DFT results

| Compound | Space group | Case | Method | Remark | Result | lab value |
|---|---|---|---|---|---|---|
| tetragonal lead dioxide | I41/amd | - | RPA@r2SCAN | - | total energy with respect to the rutile-type structure 82.10 meV per atom | - |
| tetragonal PtRhNiAl3 | P4mm | +2.4% uniaxial strain along [110] | HISS+SOC | - | calculated E_gap 0.0 eV | - |
| tetragonal ScCrO4 | I41/amd | spins ferromagnetic | DFT-r2SCAN | - | volume 12 Å^3/atom | - |
| orthorhombic MgV2O5 | Cmcm | at 12 GPa | B1WC | - | largest on-site spin moment 1.000 μ_B | - |
| monoclinic BaMg2Si2O7 | C2/c | +4.5% biaxial strain in the (001) plane | DFT-PBEsol | - | volume 14 Å^3/atom | unstrained BaMg2Si2O7 (C2/c): volume 13.19 Å³/atom (diffraction) |
| tetragonal Ga8P7Sb | I-42m | - | DFT (LDA) | - | calculated min. direct gap 1.130 eV | - |
| tetragonal Ba2CuSi2O7 | P-421m | at 4 GPa | AK13 | - | largest on-site spin moment 0.684 μ_B | - |
| rhombohedral RbRhSe2 | R-3m | - | DFT-r2SCAN | - | hole effective mass (harmonic mean over directions) 1.123 m0; Voigt–Reuss–Hill shear modulus 31.68 GPa; VRH Young's modulus 80.52 GPa; elastic stiffness constant C11 122.7 GPa; elastic stiffness constant C12 36.79 GPa | - |
| monoclinic TiPd2Au4 | C2/m | - | DFT (LDA) | - | DOS within ~0.2 eV of EF 0.515 states/eV per atom | - |
| anatase-type zirconia | I41/amd | - | DFT (LDA) | - | volume 14 Å^3/atom | ZrO2 (P21/c): volume 11.70 Å³/atom (diffraction) |
| rhombohedral MgY2Te4 | R-3m | on the lattice of MgBi2Te4 | GW (G₀W₀@r2SCAN) | - | calculated min. direct gap 2.847 eV | - |
| rhombohedral NiNbO3 | R-3c | - | DFT-r2SCAN | - | magnetization M 0.2 μB/atom | - |
| Sr3Pb5O8 | I4mm | on the lattice of Ba3Pb5O8 | DFT-PBEsol | doubtful | hole effective mass (harmonic mean over directions) 2.179 m0 | - |
| trigonal RaMnTeO6 | P312 | at 6 GPa | DFT-PBEsol | - | CBM effective mass 0.87 m0 | - |
| tetragonal BaMg2Cd3 | P4/mmm | on the lattice of BaMg2Au3 | r2SCAN+rVV10 | - | DOS within ~0.2 eV of EF 0.378 states/eV per atom | - |
| tetragonal CrCo8 | I4/mmm | - | MEAM (force field) | - | compression modulus 195 GPa | - |
| rhombohedral Ba3Y4O9 | R3 | - | DFT-HSE06 | - | calculated min. direct gap 4.944 eV | band gap 5.59 eV (powder, diffuse reflectance) |
| orthorhombic VCo2 | Immm | - | DFT-PBEsol | without LO-TO splitting | highest-frequency Γ mode without LO–TO splitting 273 cm⁻¹ | - |
| perovskite KYbF3 | - | - | r2SCAN+rVV10 | - | volume 16 Å^3/atom | - |
| NbPtSe2Te2 | - | atomically thin sheet | DFT-r2SCAN | doubtful | vacuum work function 4.4 eV | - |
| orthorhombic Ba2ZnO3 | Immm | -1% uniaxial strain along [100] | DSH | - | calculated min. direct gap 3.272 eV | - |
| ZrCo4Cu | F-43m | spins parallel | HSE12s | - | calculated E_gap 0.0 eV | - |
| monoclinic SiMnSe4 | C2/m | - | DFT-r2SCAN | - | magnetization M 0.5 μB/atom | - |
| triclinic Sn2GeTeSe3 | P1 | P1 order with 46% unlike pairs | rVV10 | doubtful: it includes the strain energy of another functional's geometry | formation energy per atom -0.2 eV per atom | - |